First-principles data

With DFT-r2SCAN, we obtain for cubic Sr2CaWO6 (remark: has imaginary modes; without LO-TO splitting) a highest Γ-point phonon frequency of 885 cm⁻¹. When Sr2CaWO6 (P21/c) is measured, the highest zone-centre phonon is 818 cm⁻¹ (powder, Raman). Calculations on Sr2SnSe3F2 (space group Pnma) with DFT-r2SCAN yield a highest infrared-active longitudinal optical mode frequency of 341 cm⁻¹. Calculations on Mn3B7O13F (space group R3c) with r2SCAN+U and HSE06 yield a C11 of 282 GPa, a C12 of 101 GPa, a C13 of 78.9 GPa, a C33 of 199 GPa, a C44 of 82.7 GPa and a C14 of -11.0 GPa. Calculations on diaspore (aluminum oxyhydroxide) (space group Pnma) (at 300 K) with DFT-r2SCAN yield a Λ_median of heat-carrying phonons of 28 nm, a median group velocity of heat-carrying phonons of 5.3 km s⁻¹ and a median τ of heat-carrying phonons of 4.8 ps. With DFT-r2SCAN, we obtain for Sr2ZnO3 (strontium zinc oxide) (space group C2/c) a temperature coefficient of the conduction band edge at 300 K (fixed lattice) of -0.38 meV/K, a zero-point renormalization of the conduction band minimum at fixed lattice parameters of -152 meV and a CB edge energy shift ΔE_c at 300 K excluding lattice expansion of -216 meV. Calculations on holes in CuInMo2O8 (copper indium molybdenum oxide) (space group C2/c) with HSE06 + SOC yield a 300 K Seebeck coefficient when doped to 1e+18 carriers per cubic centimeter of 682 μV K⁻¹, a 300 K Seebeck coefficient when doped to 1e+19 carriers per cubic centimeter of 483 μV K⁻¹, a 300 K Seebeck coefficient when doped to 1e+20 carriers per cubic centimeter of 286 μV K⁻¹ and a 300 K Seebeck coefficient when doped to 1e+21 carriers per cubic centimeter of 98 μV K⁻¹. Calculations on V5Ge3B (space group P6_3/mcm) with DFT-r2SCAN yield an rms vibrational amplitude of vanadium along a single axis at T = 0 K of 0.038 Å, an rms vibrational amplitude of germanium along a single axis at T = 0 K of 0.036 Å and an rms vibrational amplitude of boron along a single axis at T = 0 K of 0.058 Å. With r2SCAN + SOC, we obtain for electrons in NbCoSi (space group Pnma) (remark: The undoped crystal's own electrons and holes change the coefficient by 10 μV/K or more up to 10²¹ per cm³ at 300 K, up to 10²¹ at 600 K and up to 10²¹ at 900 K, and the second set's often at heavier doping and lower temperature too. Those values, of which some even have their sign reversed, hang on the overlap, and on giving electrons and holes the same relaxation time) a 600 K Seebeck coefficient when doped to 1e+18 carriers per cubic centimeter of 2 μV K⁻¹, a 600 K Seebeck coefficient when doped to 1e+19 carriers per cubic centimeter of 2 μV K⁻¹, a 600 K Seebeck coefficient when doped to 1e+20 carriers per cubic centimeter of 2 μV K⁻¹ and a 600 K Seebeck coefficient when doped to 1e+21 carriers per cubic centimeter of -10 μV K⁻¹. With DFT-r2SCAN, we obtain for Tm2CuB4O10 (space group P2_1/c) (at 600 K) a phonon thermal conductivity of 4.3 W m⁻¹ K⁻¹, a phonon thermal conductivity of the isotopically pure crystal of 4.4 W m⁻¹ K⁻¹, a κ_L at 100 nm grain size of 3.4 W m⁻¹ K⁻¹, a lattice thermal diffusivity α_L of 1.1 mm²/s, a C_V/V of 3.95 MJ/(m³ K) and an anharmonic phonon line width in % of frequency (heat-capacity-weighted average) of 2.6. Calculations on Sr2Pt3O8 (strontium platinum oxide) (space group R-3m) (at 300 K) with DFT-r2SCAN yield a frequency below which phonons contribute 50% of κ_L in 100 nm grains of 83 cm⁻¹ and a frequency below which phonons contribute 90% of κ_L in 100 nm grains of 222 cm⁻¹. Calculations on Nb2O3 (niobium(III) oxide) (space group R-3) with DFT-r2SCAN yield a static dielectric constant ε_0 of 26. Calculations on MnZrSe3 (manganese zirconium selenide) (space group P2_1/m) (at 300 K) with r2SCAN+rVV10 yield a 50% quantile of the κ_L-weighted phonon frequency distribution of 40 cm⁻¹ and a 90% quantile of the κ_L-weighted phonon frequency distribution of 127 cm⁻¹. With DFT-r2SCAN, we obtain for BaBi2Mo4O16 (barium bismuth molybdenum oxide) (space group C2/c) (at 300 K) a cubic anharmonic force as a percentage of the harmonic force at classical thermal displacements of 14, a % of heat-carrying phonon scattering from 4ph processes of 10 and a percentage contribution of tunneling to thermal conductivity of 46. With r2SCAN + SOC, we obtain for conduction electrons in BiSF (space group Pnma) a maximum S²σ/τ at 300 K of 12 ×10¹⁰ W/(m K² s), a maximum S²σ/τ at 600 K of 24 ×10¹⁰ W/(m K² s) and a maximum S²σ/τ at 900 K of 36 ×10¹⁰ W/(m K² s). Calculations on Rb2CrF5 (rubidium chromium fluoride) (space group Pnma) (at 300 K) with r2SCAN+U yield a Λ_median of heat-carrying phonons of 6.1 nm, a median group velocity of heat-carrying phonons of 2.0 km s⁻¹ and a median τ of heat-carrying phonons of 3.0 ps. With DFT-r2SCAN, we obtain for hexagonal zinc sulfide a mean on-site interatomic force constant (IFC) for Zn of 112 N/m and a mean on-site interatomic force constant (IFC) for S of 157 N/m.